First-principles data

According to RPBE+D3, LiAlSi (P4/nmm) has a volume per atom of 17.5 Å3/atom. Experiment gives LiAlSi (F-43m) a volume of 17.38 Å³/atom (diffraction).

According to MACE-MPA-0 (machine-learned potential), L10 PdPt (P4/mmm) has a volume per atom of 15.4 Å3/atom.

At the MACE-MPA-0 (machine-learned potential) level, beta-NaFeO2-type ZnGeN2 shows a volume per atom of 11.8 Å3/atom. Experiment gives it a volume of 11.40 Å³/atom (diffraction).

According to rVV10, W2CrMoO12 (Cm) has a volume per atom of 12.7 Å3/atom.

At the LDA level, Na4TaNb3O12 (Im-3m) shows a volume per atom of 12.0 Å3/atom.

According to PBE+D3(BJ), HfTiS4 (P2/m) has a volume per atom of 19.8 Å3/atom.

According to PBE, WCrO6 (P4/mmm) (remark: doubtful) has a volume per atom of 13.0 Å3/atom.

According to BLYP, SrLa2O4 (Cmcm) has a volume per atom of 18.4 Å3/atom.

According to PBEsol, Al2GaAs3 (I-4m2) has a volume per atom of 23.0 Å3/atom.

At the GFN1-xTB (tight binding) level, Nb2W2S7Se (Pm) shows a volume per atom of 16.8 Å3/atom.

At the PBE level, TiInO3 (R3c) shows a volume per atom of 11.8 Å3/atom.

According to MACE-MPA-0 (machine-learned potential), TiO2 (P3_221) has a volume per atom of 19.7 Å3/atom. As measured, TiO2 (P42/mnm) has a volume of 10.40 Å³/atom (diffraction).

At the SevenNet-0 (machine-learned potential) level, Cu2NiSn (P2_1/m) shows a volume per atom of 13.8 Å3/atom. As measured, Cu2NiSn (Fm-3m) has a volume of 13.26 Å³/atom (diffraction).

At the PBEsol level, BaCdPF (P4/nmm) shows a volume per atom of 21.7 Å3/atom.

According to PBE, Rb5Ca2As3 (I4/mmm) has a volume per atom of 37.4 Å3/atom.

At the CHGNet 0.3.0 (machine-learned potential) level, orthorhombic MnCoSi (Pnma) shows a volume per atom of 11.9 Å3/atom. When MnCoSi (Pnma) is measured, the volume is 12.27 Å³/atom (diffraction).